Computed values

Crystal	Symmetry	Case	Theory	Remark	Result	experiment
Hg4TaCl6	Pm	wavelength: 633, thickness: 10	r2SCAN+rVV10	-	minimum plasma energy over polarizations 0.06 eV; ratio of the two largest principal plasma energies (smaller/larger) 0.54; width of the transparency window above the lowest plasmon 0.00 eV; reflectivity at 633 nm 41 %; Q_LSP (−ε′/ε″) at 633 nm 0.00; CIELAB L* 63	-
BeGeN2	Pmc21	-	a calculation of effective masses (r2SCAN on HSE06's structure, without spin-orbit coupling)	-	hole effective mass in the lightest direction 0.53 mₑ; effective hole mass mh* along the direction of largest mass 1.97 mₑ; energy separation to the next band at the valence band maximum 0.12 eV; minimum interband spacing to the next-higher band over near-edge electron states 1.22 eV; minimum VB1–VB2 splitting over states near the VBM 0.05 eV	-
Yb4Pd7Ge6	Im-3m	-	a learned potential, quasi-harmonic to first order, on a structure that the potential relaxed and DFT didn't	-	MLIP-predicted CLTE at T = 300 K, averaged over the three axes 13.2 ppm/K; mean linear thermal expansion coefficient from 300 to 1000 K predicted by a machine-learning potential 13.5 ppm/K; Grüneisen parameter γ at 300 K (MLIP) 1.87; thermal pressure coefficient at 300 K from a machine-learning potential 4.28 MPa/K; lattice thermal expansion coefficient (1/a)(da/dT) at 300 K with an ML potential 13.2 ppm/K; αb (300 K, MLIP) 13.2 ppm/K	-
Bi2O2S	Pnnm	-	HSE06	-	computed smallest direct band-gap energy Eg,dir 2.04 eV	-
Mg2ZnBN3	P6_3/mmc	-	an independent-particle absorption spectrum (r2SCAN+rVV10, shifted to HSE06's gap)	-	Δn(589 nm) 0.147; optical constant n at 589 nm 2.26; computed optical absorption edge minus bandgap 0.01 eV	-
LaBiS2I2	Pmm2	-	HSE06	-	computed smallest direct band-gap energy Eg,dir 2.48 eV	-
Ti2ReIr	Fm-3m	-	r²SCAN	-	ΔEf -0.84 eV atom⁻¹	-
BaBi2S4	Pnma	-	r²SCAN	without LO-TO splitting	highest optical phonon frequency at Γ 295 1/cm	-
B1 KI	-	-	DD-r2SCANH with spin-orbit coupling	-	computed energy band gap 6.32 eV	band gap = 6.34 eV
Hf3AsSe3	P6_3/m	-	r²SCAN	-	magnetic moment per atom 0.00 μ_B/atom	-
KBiF4	R-3m	-	r²SCAN	-	magnetic moment per atom 0.00 μ_B/atom	-
BaPt2P2	P4/mmm	-	r2SCAN+rVV10	-	ρ 9.67 g/cc; E_compound − E_competing phases 176 meV atom⁻¹; E_coh per atom 5.17 eV atom⁻¹; DOS at the Fermi level 0.65 per eV per atom	-
ZrBeB	I4_1md	-	r²SCAN	-	mean atomic volume 11.7 A^3/atom	-
CaPt	Cmcm	-	r²SCAN	-	mean atomic volume 22.8 A^3/atom	-
Mg2IrH4	C2/m	-	r²SCAN	-	computed energy band gap 0.00 eV	-
Ni4Bi13I6	P2/m	-	r2SCAN+rVV10	-	mean atomic volume 33.2 A^3/atom	-
Te6O11Cl2	Cmcm	-	r2SCAN+rVV10	-	ΣI_IR/V (770–1250 cm⁻¹) 0.00 km/mol per Å³	-
KWB3O8	P1	-	r²SCAN	-	mean atomic volume 14.5 A^3/atom	-
SrPbS2	P4/mmm	-	r2SCAN+rVV10	-	mean atomic volume 26.7 A^3/atom	-
BaPtBi	P6_3/mmc	-	r2SCAN+rVV10, for the best-conducting or the mean polarisation	above a zero of ε1 at 0.93 eV that is too damped to count	lowest plasmon energy (best-conducting or mean polarization) 2.73 eV	-
Sr2La2Sb3	I213	-	r²SCAN	-	mean atomic volume 34.4 A^3/atom	-
KTaWN4	I-4	temperature: 300, bands: hse06, carriers: holes, doping: 19	r2SCAN's bands fitted to HSE06's (with spin-orbit coupling)	-	SOC-included HSE06 gap of the input bands 2.65 eV	-
Ag2(NO3)Cl	Pnma	-	r²SCAN	-	mean atomic volume 14.9 A^3/atom	volume = 15.18 Å³/atom (diffraction)
Cd2P2Se6	R-3	-	r2SCAN+rVV10	-	energy separation to the next band at the valence band maximum 0.59 eV; minimum interband spacing to the next-higher band over near-edge electron states 0.80 eV; minimum VB1–VB2 splitting over states near the VBM 0.25 eV; energy of the lowest opposite-spin conduction state above the conduction band minimum 0.00 eV; absolute VBM offset between spin channels 0.00 eV; average in-plane hole effective mass 0.62 mₑ	-